(010) HZO surface [P2₁/m], 5.4 Å film by HSE06@PBE -> E_vac − E_VBM 7.77 eV
γ-indium monoselenide, 2D form, 2 layers by HSE06@PBE -> E_vac − E_VBM 5.99 eV
(112̄0) GeSi₂ surface [P3̄m1], 3.9 Å film, hydrogen-capped by HSE06@PBE -> E_vac − E_VBM 5.44 eV
LiCl [P63mc], (10-10) surface, 10.2 Å film by HSE -> E_vac − E_VBM 8.50 eV
Al₄Te₂SeS, 2D form by PBEsol+D3 -> E_vac − E_VBM 5.63 eV
(110) double perovskite barium yttrium tantalate surface [Fm3̄m], 12.0 Å film by GGA-PBE -> E_vac − E_VBM 5.21 eV
zinc-blende GaP [F-43m], (110) surface, 9.6 Å film by HSE06@PBE -> E_vac − E_VBM 5.76 eV [measured: ionisation energy 6.01 eV ((110) face)]
m-gallium telluride, 2D form, 2 layers by PBE+D3 -> E_vac − E_VBM 4.86 eV [measured: GaTe (C2/m): ionisation energy 4.95 eV]
Ga5NP3As [Imm2], (100) surface, 7.5 Å film by r2SCAN+D4 -> E_vac − E_VBM 5.13 eV
SnSSe, sheet by GGA-PBEsol (remark: doubtful) -> E_vac − E_VBM 6.11 eV
(010) TiSnO₄ surface [Cmmm], 13.4 Å film by GGA-PBE -> E_vac − E_VBM 7.27 eV
(010) TiVO₄ surface [Pc], 9.1 Å film by GGA-PBE -> E_vac − E_VBM 5.30 eV
CdInAlS₄ [R3m], 2D form, 2 layers by PBE+D3(BJ) (remark: doubtful) -> E_vac − E_VBM 4.98 eV
(001) magnesium acetylide surface [I4/mmm], 14.1 Å film by SCAN -> E_vac − E_VBM 7.07 eV
(112̄0) Na₃Cl₂Br surface [P6̄m2], 6.0 Å film by HSE -> E_vac − E_VBM 7.09 eV
CaCuP [P63/mmc], (11-20) surface, 8.0 Å film by LDA -> E_vac − E_VBM 3.89 eV